{"compound": "Al₂YSc₃O₉", "space_group": "P3m1", "method": "LDA", "remark": "doubtful: it includes the strain energy of another functional's geometry", "enthalpy of formation [eV per atom]": -3.5}
{"compound": "19H-silicon carbide", "system": "+1.5% biaxial strain parallel to (112̄0)", "method": "Tersoff (force field)", "average volume per atom [Å^3/atom]": 10, "experimental value": "unstrained SiC (P3m1): volume = 10.34 Å³/atom (diffraction)"}
{"compound": "ordered Hf₀.₅Zr₀.₅O₂", "space_group": "Pmn2₁", "system": "pressure: 2 GPa", "method": "GGA-PBEsol", "remark": "doubtful", "electron effective mass m* [m_e]": 0.85}
{"compound": "In2Ga3N5", "space_group": "C2", "method": "PET-MAD-S 1.6+D3(BJ) (machine-learned potential)", "lowest q = 0 optical phonon frequency ν_opt (minus sign if imaginary) [cm-1]": 140.1}